DFT results

Calculations on Mg$_{2}$Hf$_{2}$Nb (space group I4/mmm, no. 139) with DFT-r2SCAN yield a volume of 21.4 A^3/atom. With DFT-r2SCAN, we obtain for ScRhCoSi2 (space group C2) (-1% uniaxial strain along [100]) a volume of 14.4 A^3/atom. Calculations on Ti$_{3}$Ru$_{2}$Tl$_{3}$ (space group P$\bar{6}$2m, no. 189) with optPBE-vdW yield a volume of 18.6 A^3/atom. Calculations on Zr8Ru3Zn (space group P4/mmm) with MACE-MPA-0 (machine-learned potential) yield a volume of 19.5 A^3/atom. With rMS-RPBEl, we obtain for gallium bismide (space group Pm$\bar{3}$m, no. 221) a volume of 25.4 A^3/atom. With DFT-PBEsol, we obtain for Cs$_{2}$RbHg$_{12}$As$_{9}$ (space group Cmmm, no. 65) a volume of 26.1 A^3/atom. With DFT-r2SCAN, we obtain for L12 Pd$_{3}$Sn (space group Pm$\bar{3}$m, no. 221) (-3% biaxial strain in the (001) plane) a volume of 15.6 A^3/atom. As measured, unstrained Pd3Sn (Pm-3m) has a volume of 15.61 Å³/atom (diffraction). Calculations on HgCoS$_{2}$ (space group P6$_{3}$/mmc, no. 194) with DFT (LDA) yield a volume of 17.2 A^3/atom. Calculations on body-centered cubic argon with HSE06+D3 yield a volume of 44.0 A^3/atom. Calculations on Na2AuGaF6 (space group C2/m) (+0.5% biaxial strain in the (100) plane) with DFT-PBEsol yield a volume of 14.7 A^3/atom. Calculations on KCaPO$_{4}$ (space group P2$_{1}$/c, no. 14) with SG4 yield a volume of 17.1 A^3/atom. With DFT-r2SCAN, we obtain for CdScAlSe$_{2}$Te$_{2}$ (space group C2, no. 5) a volume of 31.5 A^3/atom. Calculations on GaB4NP4 (space group R3m) with DFT-PBEsol yield a volume of 11.6 A^3/atom. With DFT-PBEsol, we obtain for CdZn5S6 (space group R3) a volume of 20.0 A^3/atom. Calculations on orthorhombic MnCoSi (space group Pnma) (-2% uniaxial strain along [010]) with DFT-PBEsol yield a volume of 11.4 A^3/atom. When unstrained MnCoSi (Pnma) is measured, the volume is 12.27 Å³/atom (diffraction). Calculations on Zn$_{5}$STe$_{4}$ (space group I$\bar{4}$, no. 82) with rSCAN yield a volume of 26.3 A^3/atom. With DFT-PBEsol, we obtain for Hf2Mn3Co (space group R-3m) a volume of 13.3 A^3/atom. Calculations on EuAu (space group Cmcm, no. 63) (+0.8% biaxial strain in the (001) plane) with DFT-r2SCAN yield a volume of 27.2 A^3/atom. Calculations on YNi$_{2}$In (space group P6$_{3}$/mmc, no. 194) with DFT-r2SCAN yield a volume of 17.6 A^3/atom. With DFT-r2SCAN, we obtain for Y2NiZn (space group P21/m) (-0.8% uniaxial strain along [001]) a volume of 21.5 A^3/atom. Calculations on TaGeSe$_{2}$ (space group P6$_{3}$/mmc, no. 194) with DFT-HSE06 yield a volume of 21.8 A^3/atom. Calculations on hcp scandium with DFT-PBEsol yield a volume of 23.6 A^3/atom. Experiment gives it a volume of 24.97 Å³/atom (diffraction). Calculations on CrGaB$_{2}$O$_{6}$ (space group R$\bar{3}$, no. 148) (+0.75% uniaxial strain along [0001]) with DFT-PBEsol yield a volume of 8.6 A^3/atom. With MACE-MPA-0 (machine-learned potential), we obtain for MoFeCoGe (space group F$\bar{4}$3m, no. 216) a volume of 12.5 A^3/atom. With DFT-PBEsol, we obtain for SrNi$_{2}$Ga$_{2}$ (space group I4/mmm, no. 139) a volume of 17.6 A^3/atom. With r2SCAN+D3(BJ), we obtain for C$_{7}$H$_{3}$F$_{2}$As (space group P2$_{1}$/m, no. 11) (at 2 GPa) (remark: doubtful: the cell isn't fully relaxed) a volume of 11.5 A^3/atom. With DFT-PBEsol, we obtain for Lu2Pt3Pd3 (space group Pmmm) a volume of 16.3 A^3/atom. With DFT-r2SCAN, we obtain for MoCu3 (space group Pmmn) a volume of 12.6 A^3/atom. With DFT-PBEsol, we obtain for FeCoNi (space group Pnma, no. 62) a volume of 10.6 A^3/atom. With rev-vdW-DF2, we obtain for SnW$_{3}$S$_{3}$Se$_{5}$ (space group P3m1, no. 156) a volume of 20.7 A^3/atom. Calculations on Ru$_{3}$Ni$_{2}$Cu (space group P4mm, no. 99) (-0.75% biaxial strain in the (001) plane) with DFT-r2SCAN yield a volume of 12.3 A^3/atom. With DFT-PBEsol, we obtain for Zr$_{2}$Ta$_{3}$Cr (space group R$\bar{3}$m, no. 166) a volume of 18.4 A^3/atom.